Calculated properties

Calculations on Ga3Al3P4As2 (Pmm2) with DFT-r2SCAN yield a volume of 21 Å³/atom. Calculations on MnSnF6 (No. 2) with DFT-r2SCAN (remark: not the ground state) yield a volume of 14 Å³/atom. Measurements on MnSnF6 (R-3) find a volume of 14.93 Å³/atom (diffraction). Calculations on B3N2P (I-4m2) (at 6 GPa) with DFT (LDA) yield a volume of 7 Å³/atom. With OFR2, we obtain for V2Ni2PtPd (Pmm2) a volume of 13 Å³/atom. With DFT-HSE06, we obtain for Ge5SSe2Te2 (R3m) (+2% biaxial strain in the (0001) plane) a volume of 25 Å³/atom. Calculations on wurtzite MgSe (P63mc) (-1.5% biaxial strain in the (10-10) plane) with PBEsol+D3(BJ)+SOC yield a volume of 25 Å³/atom. With rVV10, we obtain for TiWS2Te2 (No. 187) (-1% uniaxial strain along [11-20]) a volume of 23 Å³/atom. Calculations on AgAl (No. 51) with SOGGA yield a volume of 16 Å³/atom. Experiment gives AgAl (R-3m) a volume of 17.18 Å³/atom (diffraction). With DFT-r2SCAN, we obtain for Y2Ga2AlN5 (No. 166) a volume of 11 Å³/atom. With DFT-r2SCAN, we obtain for RuCoNiAl3 (No. 99) (-1% biaxial strain in the (110) plane) a volume of 12 Å³/atom. With DFT-HSE06, we obtain for K2GaH5 (No. 123) a volume of 16 Å³/atom. With DFT-PBEsol, we obtain for rock-salt ScS (Fm-3m) a volume of 17 Å³/atom. When it is measured, the volume is 17.23 Å³/atom (diffraction). Calculations on SrCa2P2 (No. 164) with MS2 yield a volume of 29 Å³/atom. With DFT-PBEsol, we obtain for BAl4AsSb4 (No. 160) a volume of 26 Å³/atom. With DFT-r2SCAN, we obtain for NbV3Au4Al4 (No. 12) (remark: not the ground state) a volume of 16 Å³/atom. Calculations on Cd2BeSSe2 (P3m1) with DFT-r2SCAN yield a volume of 24 Å³/atom.